Computed values

Compound & Symmetry & Case & lab value & Functional & Remark & Result \\
\hline
Ge₃Si₃N₈ & P-6 & (0001) biaxial strain, ε = +1% & - & DFT (PBEsol) & - & strain normal to the (0001) plane -0.408 % \\
In₃Al₂GaS₆ & - & nanosheet & - & HSE06@PBE & doubtful & electron affinity 4.3 eV \\
Hf₂Ti₃NbN₆ & C2/m & +2% biaxial strain in (001), no Poisson relaxation & - & r2SCAN meta-GGA & - & density of states within about 0.4 eV of the Fermi level 0.430 states/eV per atom; energy relative to the unstrained cell 17.01 meV/atom; mean in-plane stress, positive in tension 12.72 GPa \\
BaPbTi₂O₆ & I4mm & - & - & LDA+U & - & hole mass (harmonic mean over directions) 0.861 m_e \\
Ga5P4As & I-4m2 & - & - & DFT (PBE) & - & formation energy -0.4 eV per atom \\
MnBO₃ & R-3c & - & - & PW91 & - & calculated band gap 0.0 eV \\
InS & P6₃/mmc & B4-type starting model & InS (Pnnm): formation enthalpy = -33.6 kcal/mol (298 K, combustion calorimetry) & PBE+D3(BJ) & - & formation energy -0.4 eV per atom \\
YAlSe₃ & Pm-3m & external pressure of 2.5 GPa & - & HSE06 hybrid DFT & - & calculated band gap 0.0 eV \\
LaGaO₃ & Imma & - & LaGaO3 (Pnma): band gap = 4.4 eV & DFT (PBEsol) & - & calculated smallest direct gap 3.619 eV \\
cubic LuH₂ & - & - & - & r²SCAN+D3(BJ) & - & density of states within about 0.2 eV of the Fermi level 0.180 states/eV per atom; mean Fermi velocity 7.699 10⁵ m/s \\
Mo₂S₂SeTe & P3m1 & (0001) biaxial strain, ε = -2.4% & - & PET-OMat-S+D3(BJ) (machine-learned potential) & - & energy relative to the unstrained cell 16.48 meV/atom; mean in-plane stress, positive in tension -5.747 GPa \\
hexagonal Ge₂Sb₂Te₅ & - & (0001) biaxial strain, ε = -1% & - & rev-vdW-DF2 & - & strain normal to the (0001) plane 1.008 % \\
cubic AlP & - & uniaxial [110] strain of -1.6% & - & PET-OMAD-S (machine-learned potential) & - & volume 20 Å³ per atom \\
KH₂PO₃Te & Cm & - & - & DFT (PBEsol) & - & calculated smallest direct gap 3.008 eV \\
beta-tin Si & I41/amd & - & - & DFT (PBE) & - & density of states within about 0.2 eV of the Fermi level 0.362 states/eV per atom; mean Fermi velocity 12.44 10⁵ m/s \\
fluorite-type SnO2 & Fm-3m & - & - & r2SCAN meta-GGA & doubtful: it includes the strain energy of another functional's geometry & energy relative to the C2/c structure -53.59 meV/atom \\
tetragonal MoB & - & uniaxial [100] strain of +3% & unstrained MoB (tetragonal, I41/amd): a = 3.11, c = 16.95 Å; unstrained MoB (α, I41/amd): density = 8.65 g/cm³ & DFT (PBEsol) & - & lattice constant c 16.77 Å; density 8.590 g/cm³; mean distance to the nearest neighbour 2.098 Å; shortest distance from B to its first shell of neighbours 1.854 Å; longest distance from B to its first shell of neighbours 1.902 Å; mean transverse strain -0.773 % \\
WRhCo₂ & P4/mmm & - & - & DFT (PBEsol) & - & density of states within about 0.2 eV of the Fermi level 0.726 states/eV per atom; mean Fermi velocity 2.743 10⁵ m/s; spin polarisation near the Fermi level -4.84 %; largest spin moment on one atom 0.285 μB \\
AuAg & R-3m & - & - & DFT (PBE) & - & density of states within about 0.2 eV of the Fermi level 0.284 states/eV per atom; mean Fermi velocity 13.26 10⁵ m/s; shear modulus (Hill average) 25.28 GPa; Young's modulus (Hill average) 70.65 GPa; Poisson's ratio (Hill average) 0.397; longitudinal speed of sound in a polycrystal 3.232 km/s \\
InHgO & Cmme & - & - & PBE+D3 & - & formation energy -0.2 eV per atom \\
Hg₄ZnTe₅ & I-4m2 & - & - & PET-OMAD-S (machine-learned potential) & without LO-TO splitting & highest zone-center phonon 173 cm⁻¹ \\
Y₂InGaO₆ & P-6m2 & +2% [11-20] uniaxial strain, lateral dimensions fixed & - & MACE-MPA-0 (machine-learned potential) & - & energy relative to the unstrained cell 3.678 meV/atom; uniaxial stress, positive in tension 4.210 GPa \\
Rb₂MnTe₂ & Ibam & - & - & WC & - & largest spin moment on one atom 4.180 μB \\
Au₄Al₅Ga₃ & P-42m & P-42m site ordering, fraction of unlike pairs = 42% & - & SCAN & doubtful: it includes the strain energy of another functional's geometry & formation energy -0.6 eV per atom \\